DFT results

crystal	space group	system	theory	remark	highest optical phonon frequency at Γ [cm-1]	experimental value
Ge1 Mg3 O6 Zn2	P3m1	-	MACE-MPA-0 (machine-learned potential)	without LO-TO splitting	560	-
Li2 Sc1	I4/mmm	-	PBEsol	without LO-TO splitting	375	-
Cu2 Hg1 Ni1	P4/mmm	-	LDA	without LO-TO splitting	233	-
O9 S1 W2	Cmmm	-	PET-OMat-S (machine-learned potential)	without LO-TO splitting	896	-
Ga6 N5 P1	P3m1	-	PET-OMat-S (machine-learned potential)	without LO-TO splitting	673	-
Ga2 S3	R-3c	-	CHGNet 0.3.0 (machine-learned potential)	without LO-TO splitting	297	Ga2 S3 (Cc): highest zone-centre phonon 411 cm⁻¹ (powder, infrared spectroscopy)
Ag1 Bi1 I1 P1	R3m	-	PBEsol	without LO-TO splitting	246	-
Cd1 Se2 Zn1	R3m	(0001) in-plane biaxial strain of +4.5%, no out-of-plane cell relaxation	PBEsol	without LO-TO splitting	193	-
rock-salt VC	Fm-3m	-	PET-MAD-S 1.6 (machine-learned potential)	without LO-TO splitting	510	-
HfZr4Ti3Si8	Pm	-	PET-MAD-S 1.6 (machine-learned potential)	without LO-TO splitting	419	-
Hf1 Se4 Sn1	-	two-dimensional structure	PBEsol	without LO-TO splitting	232	-
O4 Ta1 Y1	Cmmm	-	MACE-MPA-0 (machine-learned potential)	without LO-TO splitting	771	O4 Ta1 Y1 (M fergusonite (monoclinic)): highest zone-centre phonon 825 cm⁻¹ (Raman-active modes only, Raman spectroscopy)